Within PBE, silver metaniobate [No. 221] is found to have a CBM effective mass of 0.40 m₀. Within LDA (VWN), NiAg [P-6m2] (remark: doubtful) is found to have a density of electronic states g(E) within roughly 0.2 eV on either side of the Fermi level of 0.988 states/eV per atom and a degree of spin polarisation around E$_F$ of -34.36 %. γ-MoC [P-6m2] was studied in MACE-MPA-0 (machine-learned potential) (remark: without LO-TO splitting), where its maximum zone-center phonon frequency (no LO-TO splitting) equals 506 cm-1. YGaO3 [C2/m] was studied in PBEsol (remark: without LO-TO splitting), where its maximum zone-center phonon frequency (no LO-TO splitting) equals 667 cm-1. Within r2SCAN, Mg7ZnO8 [P2/m] (+1.2% shear strain between [100] and [010]) is found to have a directionally averaged hole effective mass (harmonic mean) of 2.368 m₀, an E$_{strained}$ − E$_{unstrained}$ of 0.559 meV/atom and a shear stress of 1.604 GPa. Rb$_5$NaSe$_3$ [No. 189] was studied in PBE (remark: without LO-TO splitting), where its maximum zone-center phonon frequency (no LO-TO splitting) equals 221 cm-1. Within r2SCAN, ordered Mg$_{0.25}$Cd$_{0.5}$Zn$_{0.25}$Te [No. 156] is found to have an atomic volume of 33 A^3/atom. gallium monosulfide [No. 186] (on the lattice of GaSe) was studied in HSE06@PBE, where its theoretical band gap equals 1.6 eV. Experimentally, unstrained GaS (hexagonal, P63/mmc) has a band gap of 2.59 eV (indirect). Within PET-OMat-S (machine-learned potential), WMoO6 [P4/n] (+2% uniaxial strain along [100]) is found to have an E$_{strained}$ − E$_{unstrained}$ of 2.254 meV/atom and a stress along the uniaxial loading direction (positive for tension) of 2.409 GPa. Within PBE, GeSi$_2$N$_4$ [No. 6] (+3% biaxial strain in the (001) plane) (remark: doubtful) is found to have an E$_{strained}$ − E$_{unstrained}$ of 24.63 meV/atom. Within rev-vdW-DF2, PtSiCSn [No. 160] (at 8 GPa) is found to have a theoretical band gap of 0.0 eV. ordered Ta$_{0.5}$Nb$_{0.5}$P [No. 174] was studied in PET-MAD-S 1.6 (machine-learned potential), where its E$_f$ equals -0.4 eV atom⁻¹. cristobalite-type boron orthophosphate was studied in MACE-MPA-0+D3(BJ) (machine-learned potential), where its atomic volume equals 11 A^3/atom. Measurements on it find a volume of 10.38 Å³/atom (diffraction). Within LDA, perovskite potassium trifluoromagnesate [No. 221] is found to have a bulk modulus B$_0$ of 91 GPa. Measurements on KMgF3 (Pm-3m) find a bulk modulus of 75.11 GPa (perovskite, single crystal, 293 K, adiabatic, ultrasonic pulse). Within PBEsol, ordered Ga$_{0.5}$Al$_{0.5}$Ru [No. 225] is found to have a second-order elastic constant C$_{44}$ of 134.9 GPa, a Poisson's ratio (Voigt–Reuss–Hill average) of 0.288, a polycrystalline longitudinal sound velocity of 6.314 km/s, a transverse wave speed c$_T$ in a polycrystalline solid of 3.444 km/s and an elastic Debye temperature θ$_D$ of 483.1 K. chromous bromide [No. 12] (at 3 GPa) was studied in rVV10 (remark: not the ground state), where its maximum site-projected spin moment equals 3.464 μ_B.